Simulation summary

* SiO2 [P6322]: BLYP volume 16.1 Å³ per atom; vs measured: SiO2 (P3121): volume 12.62 Å³/atom (diffraction)
* strontium copper nickel fluoride (SrCu$_2$NiF$_8$) [P2/m]: PBEsol+DMFT (remark: not the ground state) largest lasting moment of a d shell in the paramagnet 1.921 μB, largest instantaneous moment of a d shell 1.941 μB
* intermetallic FeSn$_4$ [P4/mcc], +1.5% biaxial strain in the (001) plane: PBEsol+DMFT largest lasting moment of a d shell in the paramagnet 0.465 μB, largest instantaneous moment of a d shell 1.774 μB, mass enhancement of the quasiparticles 1.422
* ordered Ge$_{0.375}$Sn$_{0.625}$ [Fmm2]: DFT (LDA) density of states within about 0.2 eV of the Fermi level 0.077 states/eV per atom
* ordered Zr$_{0.25}$Ti$_{0.75}$O$_2$ [Pm], +1.2% uniaxial strain along [010]: PET-MAD-S 1.6 (machine-learned potential) energy relative to the unstrained cell 1.740 meV/atom, uniaxial stress, positive in tension 3.806 GPa
* intermetallic TaCo$_4$Cu [F$\bar{4}$3m]: DFT-PBEsol (remark: doubtful) magnetic moment 0.45 μB per atom
* Pd5Ni4 [Immm], -1% uniaxial strain along [100]: SevenNet-0 (machine-learned potential) energy relative to the unstrained cell 0.496 meV/atom, uniaxial stress, positive in tension -1.208 GPa
* Ga1 Ni2 O6 P1 [R3]: PBEsol+DMFT largest lasting moment of a d shell in the paramagnet 1.880 μB, largest instantaneous moment of a d shell 1.914 μB
* titanium bismuth antimonide (TiBi$_2$Sb) [Cmc2$_1$], on the lattice of HfBi2Sb: DFT-PBEsol bulk modulus 54 GPa
* tantalum tungsten nitride (Ta$_2$W$_3$N$_5$) [Amm2], +2% biaxial strain in the (001) plane: DFT-r2SCAN lattice constant a 2.946 Å, lattice constant b 2.947 Å, lattice constant c 24.77 Å, density 15.19 g/cm³, mean distance to the nearest neighbour 2.215 Å, shortest distance from N to its first shell of neighbours 2.190 Å
* W2Si3C5 [Imm2], -1.5% uniaxial strain along [010]: DFT-PBEsol density of states within about 0.2 eV of the Fermi level 0.413 states/eV per atom, energy relative to the unstrained cell 2.459 meV/atom, uniaxial stress, positive in tension -4.237 GPa
* Bi2 Sb4 Se1 Te8 [Cm], +2.4% biaxial strain in the (001) plane: evGW0@r2SCAN calculated band gap 0.37 eV
* mercury zinc antimonide (Hg$_2$ZnSb$_2$) [P3m1]: DFT-PBEsol density of states within about 0.2 eV of the Fermi level 0.395 states/eV per atom
* antiperovskite Sc$_3$InN [Pm$\bar{3}$m], at 1.5 GPa: DFT (LDA) density of states within about 0.2 eV of the Fermi level 0.472 states/eV per atom
* intermetallic W$_5$Rh [P4/mmm]: DFT-r2SCAN density of states within about 0.2 eV of the Fermi level 0.978 states/eV per atom, Young's modulus (Hill average) 275.6 GPa, elastic constant C33 388.4 GPa, elastic constant C44 124.4 GPa
* niobium vanadium germanide (NbV$_2$Ge) [Ama2], on the lattice of NbV2Si: r2SCAN+D3(BJ) density of states within about 0.2 eV of the Fermi level 1.121 states/eV per atom